Computed values

- In3BN4 [Pm]: PBEsol (remark: doubtful: the gap is so narrow that the bands may be inverted) direction-averaged hole mass mh (harmonic mean) 0.102 mₑ
- indium barium hydride (InBaH3) [Pm-3m]: LDA volume per atom 14.7 Å³/atom
- Al3 B1 N6 Sc2 [Cm]: revPBE (remark: doubtful: it includes the strain energy of another functional's geometry) heat of formation -1.04 eV/atom
- Al5NP4 [R3m]: GFN1-xTB (tight binding) (remark: without LO-TO splitting) ω_max(Γ) 516 1/cm
- fluorite-type CoSi2 [Fm-3m], +1.6% biaxial strain in the (110) plane: GFN1-xTB (tight binding) softest optical mode frequency at q = 0 (negative if unstable) 292.6 1/cm
- ruthenium cobalt nickel silicide (RuCo2NiSi8) [R3m]: PBE average DOS within approximately ±0.4 eV of the Fermi level 0.329 states/eV per atom
- CuGeO2 [P4/nmm]: PW91 calculated bandgap energy 0.00 eV
- hafnium zirconium tin oxide (HfZr2SnO8) [Amm2]: MACE-MPA-0 (machine-learned potential) heat of formation -3.07 eV/atom
- Hf2ZrSnSe8, sheet: LDA work function 5.83 eV
- magnesium yttrium arsenide (Mg3Y2As4) [P-43m]: PBE (remark: without LO-TO splitting) ω_max(Γ) 302 1/cm
- B2 RbF: PBE (remark: without LO-TO splitting) ω_max(Γ) 100 1/cm; vs experiment: RbF (Fm-3m): highest zone-centre phonon 156 cm⁻¹ (far-infrared reflection)
- rock-salt PbSe [Fm-3m], +1.6% biaxial strain in the (001) plane, other dimensions held: PW91 calculated smallest valence-to-conduction band gap at the same k-point 0.479 eV; vs experiment: unstrained PbSe (rocksalt, Fm-3m): smallest direct gap 0.29 eV (300 K)
- Cl6 P1 Rb1 Sn2 [P4/mmm], -1.2% equibiaxial strain in (100): PBE+D3(BJ) average DOS within approximately ±0.2 eV of the Fermi level 1.411 states/eV per atom
- indium gallium aluminum nitride (InGa2Al3N6) [Cm], P = 4 GPa: r²SCAN calculated smallest valence-to-conduction band gap at the same k-point 2.555 eV
- S2 Se4 Sn3 [P-3m1]: LDA direction-averaged hole mass mh (harmonic mean) 0.505 mₑ
- ordered InSe0.25S0.75 [P1]: PBE+D3(BJ) (remark: without LO-TO splitting) ω_max(Γ) 286 1/cm